[HSE] TlSe-type TlInS2 in #140: calculated Eg (direct) = 1.40 eV [experiment: TlInS2 (monoclinic layered, C2/c): smallest direct gap 2.28 eV (300 K, optical measurements)]